First-principles data

Task: estimate the WC result for In2Ga2SeTe3 (Fmm2) (+3.6% [010]/[100] shear strain).
Answer: calculated band gap 0.00 eV

Q: What does PBEsol give for 4H-SiC (P63mc) (+1% biaxial strain in the (0001) plane, other dimensions held) (remark: without LO-TO splitting)?
A: The top optical phonon is 893 cm⁻¹.
When unstrained SiC (3-layer polytype, F-43m) is measured, the highest zone-centre phonon is 795 cm⁻¹ (Raman).

Q: What does r2SCAN give for PbSrTi2O6 (I-42m)?
A: The calculated smallest direct gap is 2.364 eV.

Q: What does AM05 give for ordered Hg0.375Zn0.625S (P3m1) (under biaxial strain of +3% in the (0001) plane, other dimensions fixed)?
A: The energy relative to the unstrained cell is 16.22 meV/atom and the mean in-plane stress, positive in tension is 3.738 GPa.

Task: estimate the RPBE result for ZnAl2ZrN4 (Pm).
Answer: mean electron mass 0.35 electron masses

Task: estimate the HSE06 result for a 2D sheet of ordered Mg0.5Cd0.5Cl2 (uniaxially strained in-plane by +1%, normal to a shortest lattice vector).
Answer: calculated band gap 5.79 eV

Q: What does PBEsol give for stannite-type Cu2CdSiTe4?
A: The lowest optical phonon at the zone centre (negative if imaginary) is 41.86 cm⁻¹.

Task: estimate the GFN1-xTB (tight binding) result for wurtzite InN (P63mc) (-0.75% uniaxial strain along [1-100]).
Answer: lowest optical phonon at the zone centre (negative if imaginary) 67.77 cm⁻¹

Task: estimate the PBE result for ZrPdSi2 (Pmn21).
Answer: density of states within about 0.2 eV of the Fermi level 0.285 states/eV per atom

Q: What does MACE-MPA-0 (machine-learned potential) give for ordered In0.75Ga0.25N (P63mc) ((10-10) in-plane biaxial strain of +1%)?
A: The volume is 15.1 Å³ per atom.

Task: estimate the PBEsol result for LaIrSi3 (I4mm).
Answer: lattice constant a 4.256 Å, lattice constant c 9.817 Å, density 7.756 g/cm³ and mean distance to the nearest neighbour 2.526 Å
Measurements on it find a = 4.278, c = 9.83 Å (diffraction).

Q: What does LDA give for LiInAuSn (F-43m)?
A: The volume is 19.4 Å³ per atom.

Q: What does PBEsol give for MgZn7O8 (C2/m) (+1% biaxial strain in the (001) plane)?
A: The volume is 9.8 Å³ per atom.

Q: What does PBEsol give for ordered TiSi0.5Ge0.5 (P2/m)?
A: The energy of formation is -0.58 eV per atom.

Task: estimate the SevenNet-l3i5 (machine-learned potential) result for cubic perovskite YAlO3 (under 2.5 GPa pressure).
Answer: lowest optical phonon at the zone centre (negative if imaginary) -73.77 cm⁻¹

Q: What does PBE0@PBE give for ZrSnS2Se2 (P3m1)?
A: The calculated band gap is 1.99 eV.

Q: What does LDA give for PbBe2Ge2 (P4/nmm)?
A: The calculated band gap is 0.00 eV.

Q: What does r2SCAN+rVV10 give for rock-salt PbSe (Fm-3m) (initialized in the R3m phase)?
A: The calculated band gap is 0.56 eV.
Experiment gives it a band gap of 0.27 eV (powder, diffuse reflectance).

Q: What does HSE06@PBE give for HfZrSnSiO8 (Pmmm)?
A: The calculated band gap is 3.65 eV.

Q: What does rev-vdW-DF2 give for CaTiCo10 (P6/mmm) (remark: doubtful)?
A: The calculated band gap is 0.00 eV.

Q: What does PET-OMAD-S+D3(BJ) (machine-learned potential) give for ordered Cd0.25Zn0.75O (P3m1) (+4.5% uniaxial strain parallel to [0001])?
A: The energy relative to the unstrained cell is 11.34 meV/atom and the uniaxial stress, positive in tension is 6.915 GPa.

Task: estimate the PBE result for a sheet of PtZrTiS6 (+3% biaxial strain in its plane).
Answer: hole mass (harmonic mean over directions) 0.491 m_e, energy relative to the unstrained cell 13.70 meV/atom and mean in-plane stress, positive in tension 2.056 N/m

Q: What does optB88-vdW give for Pb4Sn2Ta2O13 (Imm2)?
A: The mean electron mass is 0.36 electron masses.

Q: What does PBE give for ordered Cd0.5Hg0.5Se (P3m1) ((0001) in-plane biaxial strain of +1%)?
A: The volume is 30.7 Å³ per atom.

Q: What does PBE+U give for alpha-FeF3?
A: The net moment is 0.00 μB per atom.

Q: What does PBE give for CrVO4 (Imma)?
A: The largest spin moment on one atom is 2.325 μB and the energy relative to the Cmmm structure is 3.07 meV/atom.
When CrVO4 (Cmcm) is measured, the ordered moment is 2.1 μB (for Cr, 4.2 K).

Task: estimate the PBE result for Cd2SSe (P3m1) (+3% uniaxial strain along [0001], other dimensions held).
Answer: mean distance to the nearest neighbour 2.630 Å, shortest distance from Se to its first shell of neighbours 2.680 Å and longest distance from Se to its first shell of neighbours 2.733 Å

Q: What does revPBE give for ordered Hf0.5Ti0.5O2 (P-4m2) (with the lattice vectors of HfSnO4)?
A: The calculated smallest direct gap is 2.348 eV.

Task: estimate the r2SCAN+rVV10 result for a sheet of VGe2As (+0.5% biaxial strain in its plane) (remark: doubtful).
Answer: work function 4.60 eV

Task: estimate the PBE result for rock-salt HfN (Fm-3m) (at 2 GPa) (remark: without LO-TO splitting).
Answer: top optical phonon 481 cm⁻¹

Q: What does PBE give for NiPdGe (P-62m)?
A: The volume is 13.8 Å³ per atom.

Task: estimate the r2SCANh result for zinc-blende ZnS.
Answer: calculated band gap 3.50 eV
Experimentally, ZnS (F-43m) has a band gap of 3.6 eV (β, 0 K).